Simulation summary

Task: estimate the optPBE-vdW result for In2Ga2TeSe2S in Cm, #8.
Answer: volume per atom 29.6 Å³/atom

Q: What does MACE-MPA-0 (machine-learned potential) give for 2H-YCuO2 (biaxial ε∥ = +0.5%, (0001) plane)?
A: The volume per atom is 16.0 Å³/atom.

Q: What does HSE06+D3 give for BClBrI in P21/m, #11?
A: The volume per atom is 36.6 Å³/atom.

Q: What does HSE06+D3 give for LuHAt2 in P63/mmc, #194?
A: The volume per atom is 27.9 Å³/atom.

In experiments on ZnTe (F-43m), the volume is 28.22 Å³/atom (diffraction).
Q: What does LAK give for ZnTe in P6422, #181?
A: The volume per atom is 27.5 Å³/atom.

Task: estimate the PET-OMat-S (machine-learned potential) result for Ti5WIn2 in I4/mmm, #139.
Answer: volume per atom 18.0 Å³/atom

Task: estimate the optB88-vdW result for BaAg2SiS3Se in P1.
Answer: volume per atom 24.5 Å³/atom

Task: estimate the HSE12s result for MnFeAl2 in Fm-3m.
Answer: volume per atom 14.7 Å³/atom

Q: What does SG4 give for Mg2ScSn in P4/mmm, #123 (biaxial ε∥ = -1.2%, (001) plane)?
A: The volume per atom is 20.9 Å³/atom.

Task: estimate the mBEEF result for ordered Mg0.5Cd0.5Te in Pmc21, #26.
Answer: volume per atom 34.6 Å³/atom

Q: What does r²SCAN give for In4AuSb4As in Imm2?
A: The volume per atom is 32.5 Å³/atom.

Task: estimate the r2SCANh result for SrScPO in Pmc21.
Answer: volume per atom 23.8 Å³/atom

Task: estimate the HSE12s result for Mg3Hf3NiPd5 in Cmm2, #35 (16 GPa).
Answer: volume per atom 15.3 Å³/atom

Task: estimate the PET-OMat-S (machine-learned potential) result for CoPt8 in I4/mmm, #139 (15 GPa).
Answer: volume per atom 14.3 Å³/atom

Task: estimate the rev-vdW-DF2 result for Hf2SnSb3 in P-4m2.
Answer: volume per atom 23.8 Å³/atom

Q: What does r2SCAN+rVV10 give for MoSSe in Cm, #8?
A: The volume per atom is 19.4 Å³/atom.